Calculated properties

| Compound | Symmetry | Method | V/N [Å3/atom] | experiment |
|---|---|---|---|---|
| BaZnPF | P4/nmm, #129 | r2SCAN | 20.4 | volume = 20.42 Å³/atom (293 K, diffraction) |
| HfWO₄ | Cmmm, #65 | r2SCAN | 12.1 | - |
| ScTi2N2 | Immm | r2SCAN | 12.3 | - |
| Mg6Ni | P-1 | r2SCAN | 19.6 | - |
| ordered InSb₀.₇₅P₀.₂₅ | P4̄3m, #215 | HSE06 | 32.5 | - |
| BaGdZn₂Ge₂ | P6₃/mmc, #194 | r2SCAN | 24.0 | - |
| MgV₄O₁₀ | P1̄, #2 | r2SCAN+U | 12.6 | - |
| GeMoO₄ | C2/m, #12 | r2SCAN0 | 10.0 | - |
| Ca₅Si₂N₆ | C2/m, #12 | r2SCAN | 14.1 | volume = 14.34 Å³/atom (293 K, diffraction) |
| Sr₃Cd₂Sb₄ | C2/m, #12 | r2SCAN | 32.0 | - |
| chalcopyrite magnesium silicon diphosphide | - | LDA | 20.3 | volume = 20.65 Å³/atom (diffraction) |
| Ti₄BN₂ | Cmcm, #63 | r2SCAN | 11.0 | - |